First-principles data

crystal & symmetry & theory & remark & result & measured \\
\hline
MgWO$_{4}$·H$_{2}$O & No. 2 & HSE & - & computed minimum vertical gap between the valence and conduction bands 6.71 eV; computed SOC-corrected band gap 6.59 eV & - \\
Hg$_{2}$Cd$_{5}$Zn$_{2}$Te$_{3}$Se$_{6}$ & No. 1 & r²SCAN+rVV10 & - & computed minimum vertical gap between the valence and conduction bands 0.72 eV & - \\
YScN$_{2}$ & No. 166 & HSE & - & computed minimum vertical gap between the valence and conduction bands 1.70 eV; computed SOC-corrected band gap 0.93 eV & - \\
YTaO4 & I41/amd & HSE & - & computed minimum vertical gap between the valence and conduction bands 6.05 eV & YTaO4 (C2/c): optical gap = 5.0 eV (single crystal, absorption edge from Tauc plots of polarized transmittance) \\
VO & Pmmn & HSE & - & computed minimum vertical gap between the valence and conduction bands 3.60 eV; crystal density 5.64 g/cm3; ΔE vs. competing phases -39 meV/atom & VO (cubic, defect NaCl type, Fm-3m): density = 5.76 g/cm³ \\
Bi$_{2}$WO$_{6}$ & No. 150 & HSE & - & computed minimum vertical gap between the valence and conduction bands 3.09 eV; computed SOC-corrected band gap 2.58 eV & - \\
Rb$_{2}$BeSe$_{2}$ & No. 72 & HSE & - & computed minimum vertical gap between the valence and conduction bands 3.73 eV; computed SOC-corrected band gap 3.47 eV & - \\
Bi$_{3}$Ga$_{5}$O$_{12}$ & No. 1 & HSE & - & computed minimum vertical gap between the valence and conduction bands 3.64 eV & - \\
NaCd$_{2}$Ta$_{2}$N$_{5}$ & No. 36 & HSE & - & computed minimum vertical gap between the valence and conduction bands 2.95 eV; computed SOC-corrected band gap 2.85 eV & - \\
MgTiN2 & P63/mmc & r²SCAN+rVV10 & - & computed minimum vertical gap between the valence and conduction bands 1.22 eV & - \\
HgSb$_{2}$O$_{6}$ & No. 162 & r²SCAN+rVV10 & - & computed minimum vertical gap between the valence and conduction bands 1.82 eV & - \\
t-LiFeO$_{2}$ & No. 33 & r²SCAN+U & - & computed minimum vertical gap between the valence and conduction bands 3.63 eV & - \\
LiAg$_{2}$GaF$_{6}$ & No. 14 & HSE & - & computed minimum vertical gap between the valence and conduction bands 4.18 eV & - \\
Ag$_{2}$MgSn$_{2}$Cl$_{8}$ & No. 34 & HSE & - & computed minimum vertical gap between the valence and conduction bands 3.31 eV & - \\
SmTiO$_{3}$ & No. 62 & HSE & 4f levels left out & computed minimum vertical gap between the valence and conduction bands 1.96 eV & - \\
K$_{3}$Cu$_{3}$Sb$_{2}$ & No. 166 & HSE & - & computed minimum vertical gap between the valence and conduction bands 1.82 eV; computed SOC-corrected band gap 1.81 eV & - \\
Sr6HfO8 & Fm-3m & HSE & - & computed minimum vertical gap between the valence and conduction bands 5.12 eV; computed SOC-corrected band gap 5.08 eV & - \\
La$_{2}$Ti$_{3}$O$_{9}$ & No. 140 & HSE & - & computed minimum vertical gap between the valence and conduction bands 3.93 eV; computed SOC-corrected band gap 3.93 eV & - \\
K$_{2}$ZnSi & No. 63 & HSE & - & computed minimum vertical gap between the valence and conduction bands 1.06 eV & - \\
Ba$_{4}$Lu$_{3}$HO$_{7}$Br$_{2}$ & No. 107 & HSEsol & - & computed minimum vertical gap between the valence and conduction bands 5.17 eV; crystal density 7.08 g/cm3; ΔE vs. competing phases 29 meV/atom & - \\
InGaAs$_{2}$ & No. 33 & r²SCAN+rVV10 & - & computed minimum vertical gap between the valence and conduction bands 0.56 eV & Ga0.5In0.5As (alloy, F-43m): band gap = 0.75 eV \\
Cs$_{3}$NbSe$_{4}$ & No. 62 & HSE & - & computed minimum vertical gap between the valence and conduction bands 2.99 eV; computed SOC-corrected band gap 2.96 eV; crystal density 4.07 g/cm3; ΔE vs. competing phases -159 meV/atom & - \\
Cs$_{2}$TeO$_{3}$ & No. 150 & HSE & - & computed minimum vertical gap between the valence and conduction bands 4.87 eV; computed SOC-corrected band gap 4.71 eV & - \\
Ca$_{6}$N$_{2}$Te$_{3}$ & No. 167 & HSE & - & computed minimum vertical gap between the valence and conduction bands 2.85 eV; computed SOC-corrected band gap 2.77 eV & - \\
LiSrAlN$_{2}$ & No. 14 & HSE & - & computed minimum vertical gap between the valence and conduction bands 3.54 eV; computed SOC-corrected band gap 3.47 eV & - \\
Sr3W2O9 & C2/c & HSE & - & computed minimum vertical gap between the valence and conduction bands 4.45 eV; computed SOC-corrected band gap 4.39 eV; crystal density 7.08 g/cm3; ΔE vs. competing phases 29 meV/atom & - \\
SiC & No. 15 & HSE & - & computed minimum vertical gap between the valence and conduction bands 3.25 eV; crystal density 3.19 g/cm3 & SiC (3C, F-43m): smallest direct gap = 5.8 eV (X5v-X1c critical point transition, assigned with band calculation, reflectivity); SiC (6H, P63mc): density = 3.21 g/cm³ (calculated from cell, X-ray) \\
Pb$_{5}$O$_{8}$ & No. 12 & r²SCANh & - & computed minimum vertical gap between the valence and conduction bands 2.27 eV; computed SOC-corrected band gap 1.96 eV; crystal density 8.84 g/cm3; ΔE vs. competing phases 29 meV/atom & Pb5O8 (phase not stated): density = 9.514 g/cm³ (tetragonal) \\
CsRb$_{2}$Bi$_{2}$Ta$_{3}$O$_{12}$ & No. 166 & r²SCAN & - & computed minimum vertical gap between the valence and conduction bands 3.53 eV & - \\
Cs2Pb2O3 & Cmcm & HSE & - & computed minimum vertical gap between the valence and conduction bands 2.55 eV; computed SOC-corrected band gap 2.04 eV; crystal density 6.22 g/cm3; ΔE vs. competing phases -54 meV/atom & - \\
CaLa$_{2}$Gd$_{2}$MgSi$_{2}$O$_{12}$ & No. 142 & HSE & - & computed minimum vertical gap between the valence and conduction bands 4.45 eV & - \\
HgScInSnS6 & I41md & HSE & - & computed minimum vertical gap between the valence and conduction bands 1.99 eV & - \\